## KV<sub>2</sub>H<sub>5</sub> [No. 12]
r2SCAN meta-GGA results
maximum on-site magnetic moment: 1.62 Bohr magnetons
saturation magnetic polarisation J<sub>s</sub>: 0.00 T
ferromagnetic stabilization energy relative to the lowest competing magnetic order: -315 meV per magnetic atom

## NiPS<sub>3</sub> [No. 12]
r2SCAN+rVV10 results
maximum on-site magnetic moment: 1.39 Bohr magnetons
saturation magnetic polarisation J<sub>s</sub>: 0.00 T
ferromagnetic stabilization energy relative to the lowest competing magnetic order: -55 meV per magnetic atom
experiment: ordered moment 1.05 μB (for Ni, by neutron diffraction)

## hexagonal elpasolite Cs<sub>2</sub>NaCrF<sub>6</sub>
r2SCAN meta-GGA results
maximum on-site magnetic moment: 2.41 Bohr magnetons
saturation magnetic polarisation J<sub>s</sub>: 0.21 T
ferromagnetic stabilization energy relative to the lowest competing magnetic order: 0.0 meV per magnetic atom

## KMn<sub>2</sub>F<sub>6</sub> [No. 227]
GGA-PBE results
maximum on-site magnetic moment: 3.76 Bohr magnetons
saturation magnetic polarisation J<sub>s</sub>: 0.70 T
magnitude of the spin polarization at the Fermi level: 100 %
ferromagnetic stabilization energy relative to the lowest competing magnetic order: 8 meV per magnetic atom

## Mn<sub>2</sub>NiAl [No. 119]
r2SCAN+rVV10 results
maximum on-site magnetic moment: 3.48 Bohr magnetons
saturation magnetic polarisation J<sub>s</sub>: 0.21 T
magnitude of the spin polarization at the Fermi level: 23 %
ferromagnetic stabilization energy relative to the lowest competing magnetic order: -187.7 meV per magnetic atom

## Li<sub>7</sub>Mn<sub>3</sub>O<sub>3</sub>F<sub>7</sub> [No. 123]
r2SCAN+U results
remark: the magnetic order is undecided
maximum on-site magnetic moment: 4.15 Bohr magnetons
saturation magnetic polarisation J<sub>s</sub>: 0.00 T

## scheelite-type KRuO<sub>4</sub>
GGA-PBE results
maximum on-site magnetic moment: 0.36 Bohr magnetons
saturation magnetic polarisation J<sub>s</sub>: 0.11 T
magnitude of the spin polarization at the Fermi level: 100 %
ferromagnetic stabilization energy relative to the lowest competing magnetic order: 1 meV per magnetic atom
experiment: ordered moment 0.57 μB (for Ru, 3.5 K, neutron powder diffraction)

## Sr<sub>2</sub>NiO<sub>3</sub>Cl [No. 129]
r2SCAN+U results
remark: the magnetic order is undecided
maximum on-site magnetic moment: 1.20 Bohr magnetons
saturation magnetic polarisation J<sub>s</sub>: 0.11 T
magnitude of the spin polarization at the Fermi level: 100 %
ferromagnetic stabilization energy relative to the lowest competing magnetic order: 0.0 meV per magnetic atom